DFT results

- AuOCl in R-3, neutral Cl-on-Au antisite, 36-atom cell, from the pure elements: DFT-HSE06 energy of formation 2.73 eV
- BaSrPtO3 in C2/m: AM05 (remark: doubtful: the gap is so narrow that the bands may be inverted) electron effective mass m* 0.39 mₑ
- Ag5BiTe6 in C2/m, neutral native tellurium interstitial, 36 atoms per supercell: r2SCAN+SOC N(E) within ~0.4 eV of EF 0.463 states/eV per atom
- sillimanite (Al2SiO5): EV93 calculated largest spacing between adjacent energy levels near the Fermi level 5.827 eV, calculated energy gap between occupied and unoccupied states 5.827 eV; vs measured: band gap = 9.1 eV (single crystal, XPS valence edge plus core-level electron energy loss onset)
- ScCu3Ga2 in P6_3/mmc, neutral native gallium interstitial, 36 atoms per supercell: DFT-r2SCAN N(E) within ~0.4 eV of EF 0.311 states/eV per atom
- SrCaCu2P2 in P-3m1: r2SCAN+rVV10 formation energy per atom -0.98 eV/atom
- Ca2Ir4ZnGe3 in P-4m2, neutral iridium vacancy (site 3 of 3), 30 atoms per supercell, pure elements as reference: DFT (LDA) (remark: doubtful: it includes the strain energy of another functional's geometry) energy of formation 0.97 eV
- Ag3SbTe4 in Pmn2_1, hafnium on the antimony site, 1 out of 4: DFT-HSE06 calculated largest spacing between adjacent energy levels near the Fermi level 1.000 eV, calculated energy gap between occupied and unoccupied states 0.000 eV